First-principles data

* Al2Si2O7 in C2/c: GLLB-SC calculated band gap 8.9 eV
* ZnCdSSe in R3m, (11-20) surface, d_slab = 4.1 Å: GGA-PBEsol calculated band gap 2.2 eV; vs measured: Cd0.5Zn0.5S0.5Se0.5 (wurtzite, P63mc): band gap = 2.45 eV (film, 300 K, optical transmission)
* γ-TaNO: r2SCAN meta-GGA calculated band gap 2.6 eV; vs measured: band gap = 2.03 eV (powder, optical)
* LiAgS in F-43m: PBE+D3(BJ) calculated band gap 0.6 eV
* graphite (C) in P63/mmc: HSEsol calculated band gap 0.0 eV; vs measured: band gap = 0.0 eV (graphite, 0 K)
* BN in P-6m2, sheet, N = 4 layers: PBE0@PBE calculated band gap 6.4 eV; vs measured: BN (P-6m2): optical gap = 5.83 eV (film, 1 layer, UV-vis absorption)
* AgCl in F-43m: r2SCAN meta-GGA calculated band gap 1.6 eV; vs measured: AgCl (phase not stated): band gap = 3.2 eV (50 K)
* Zn2CdSSe2 in Cm, (0 1 0) surface, d_slab = 8.1 Å: HSE06+D3(BJ) calculated band gap 2.8 eV